cubic NaCuTe (F$\bar{4}$3m)
functional: r2SCAN+rVV10
volume: 21.2 Å³/atom
observed: NaCuTe (P4/nmm): volume 22.73 Å³/atom (diffraction)

VO2F (P21/c)
functional: r²SCAN
volume: 11.5 Å³/atom

orthorhombic Cu$_3$PdSbSe$_5$ (P2$_1$2$_1$2$_1$)
functional: r2SCAN+rVV10
volume: 22.6 Å³/atom

tetragonal Ca$_3$N$_2$ (I4/m)
functional: r²SCAN
volume: 18.8 Å³/atom

rhombohedral Mg$_{11}$Ni$_2$Mn$_7$Ge$_{10}$O$_{40}$ (R$\bar{3}$m)
functional: r2SCANh
volume: 10.3 Å³/atom

orthorhombic ZrSi$_3$ (Pmma)
functional: r²SCAN
volume: 17.6 Å³/atom

tetragonal Cr$_2$Cu$_5$Ga$_3$ (P4/nmm)
functional: r²SCAN
volume: 13.0 Å³/atom

triclinic (O$_2$)$_2$Al$_4$(F$_2$)F$_{14}$ (P$\bar{1}$)
functional: r2SCAN+rVV10
volume: 11.2 Å³/atom

monoclinic YNi$_2$Au$_3$ (Cm)
functional: r²SCAN
volume: 16.5 Å³/atom

tetragonal HfSn$_2$O$_4$ (P4$_2$/mbc)
functional: r2SCAN+rVV10
volume: 16.9 Å³/atom

LiB5O2N4 (P-4m2)
functional: r²SCAN
volume: 6.3 Å³/atom

tetragonal Y$_5$Fe$_4$CoB$_5$ (P4/n)
functional: r²SCAN
volume: 15.9 Å³/atom

orthorhombic Mg$_3$VN$_2$Se$_2$ (Pca2$_1$)
functional: r2SCAN+rVV10
volume: 16.2 Å³/atom

hexagonal ScF$_3$ (P$\bar{6}$2c)
functional: r²SCAN
volume: 17.6 Å³/atom
observed: ScF3 (Pm-3m): volume 16.15 Å³/atom (300 K, diffraction)

orthorhombic V$_2$RuGe$_6$ (C222)
functional: r²SCAN
volume: 14.4 Å³/atom

tetragonal La$_2$Mn$_2$N$_5$ (I4/mmm)
functional: r²SCAN
volume: 12.7 Å³/atom

α-quartz SiO$_2$
functional: r²SCAN
volume: 12.7 Å³/atom
observed: volume 12.56 Å³/atom (diffraction)

trigonal In$_2$SbTe$_2$ (P$\bar{3}$m1)
functional: r2SCAN+rVV10
volume: 34.9 Å³/atom

monoclinic W$_2$N$_3$ (Cm)
functional: r²SCAN
volume: 10.9 Å³/atom

triclinic GeMoSe$_5$ (P$\bar{1}$)
functional: r2SCAN+rVV10
volume: 26.5 Å³/atom

hexagonal Li$_3$ScNi$_2$ (P6/mmm)
functional: r²SCAN
volume: 14.1 Å³/atom

monoclinic Pt$_2$MoO$_7$ (C2)
functional: r²SCAN
volume: 11.0 Å³/atom

tetragonal WFePt$_2$ (I4/mmm)
functional: r²SCAN
volume: 14.4 Å³/atom

monoclinic La$_2$SiN$_2$S$_2$ (P2$_1$/c)
functional: r2SCAN+rVV10
volume: 21.2 Å³/atom

Os2Si (C2/m)
functional: r²SCAN
volume: 13.6 Å³/atom

Sn2OF2 (P21/c)
functional: r2SCAN+U+rVV10
volume: 17.2 Å³/atom
observed: Sn2OF2 (C2/m): volume 18.87 Å³/atom (diffraction)

V2ZnSi3 (P4/mmm)
functional: r²SCAN
volume: 13.5 Å³/atom

monoclinic Al$_3$Sn$_2$F$_{17}$ (C2/c)
functional: r²SCAN
volume: 13.7 Å³/atom

orthorhombic Na$_2$Mg$_3$Pb$_2$ (Ibam)
functional: r²SCAN
volume: 25.7 Å³/atom

hexagonal SrAuAs (P6$_3$/mmc)
functional: r2SCAN+rVV10
volume: 24.3 Å³/atom

L10 FeNi
functional: r²SCAN
volume: 11.2 Å³/atom
observed: volume 11.49 Å³/atom (diffraction)

orthorhombic VCrBC (Cmcm)
functional: r²SCAN
volume: 8.6 Å³/atom